DFT results

| crystal | space group | case | theory | remark | result | observed |
|---|---|---|---|---|---|---|
| AlGa<sub>4</sub>Sb<sub>2</sub>As<sub>3</sub> | Cm, #8 | - | GGA-PBEsol | - | formation energy from the elements -0.23 eV atom⁻¹ | - |
| K4SeSO6 | P3m1 | - | r²SCAN+D3(BJ) | - | mean atomic volume 18.0 Å³/atom | - |
| monoclinic wolframite ScNbO<sub>4</sub> | - | - | HSE | - | mean atomic volume 11.6 Å³/atom | - |
| Ta<sub>4</sub>NiCo | I422, #97 | - | EAM (force field) | - | lowest optical phonon frequency at Γ (imaginary shown as negative) 71.56 cm⁻¹ | - |
| LuRuIn5 | P4/mmm | - | HSE | without LO-TO splitting | maximum zone-center phonon frequency (no LO-TO splitting) 207 cm⁻¹ | - |
| CaMgSF<sub>2</sub> | P4mm, #99 | - | AM05 | doubtful | harmonic mean of the directional hole effective masses 0.812 mₑ | - |
| Rb2CdO2 | I4/mmm | - | PBEsol+D3(BJ) | doubtful: it includes the strain energy of another functional's geometry | formation energy from the elements -1.14 eV atom⁻¹ | - |
| Be<sub>2</sub>CuInS<sub>4</sub> | I-42m, #121 | with the lattice vectors of Be<sub>2</sub>CuGaS<sub>4</sub> | M06-SX | - | calculated electronic band gap 3.41 eV | - |
| rhombohedral BaTiO<sub>3</sub> | - | - | mBEEF | - | mean atomic volume 13.2 Å³/atom | volume 12.83 Å³/atom (diffraction) |
| PbZnHg<sub>2</sub>S<sub>4</sub> | I-42m, #121 | - | GGA-PBEsol | - | bulk elastic modulus 56 GPa | - |
| Pb3Sn2S4Se | R3m | - | optB88-vdW | - | formation energy from the elements -0.66 eV atom⁻¹ | - |
| L12 Mn3Ge | Pm-3m | - | HSE12s | doubtful | mean atomic volume 18.0 Å³/atom | - |
| Sn<sub>2</sub>In<sub>2</sub>STe<sub>4</sub> | P-3m1, #164 | - | DFT-LDA | - | second-order elastic constant C<sub>33</sub> 43.11 GPa; second-order elastic constant C<sub>44</sub> 7.19 GPa; Poisson's ratio ν<sub>H</sub> in the Hill approximation 0.358 | - |
| TaCrIr10 | C2/m | - | GGA-PBEsol | - | mean atomic volume 14.1 Å³/atom | - |
| Ti<sub>4</sub>Ta<sub>4</sub>CrMo | P-1, #2 | -2.4% equibiaxial strain in (001) | PET-MAD-S 1.6 (machine-learned potential) | - | lowest optical phonon frequency at Γ (imaginary shown as negative) 87.55 cm⁻¹ | - |
| ordered Hf<sub>0.5</sub>Zr<sub>1.5</sub>Ag | P4mm, #99 | - | GGA-PBEsol | - | lowest optical phonon frequency at Γ (imaginary shown as negative) 70.21 cm⁻¹ | - |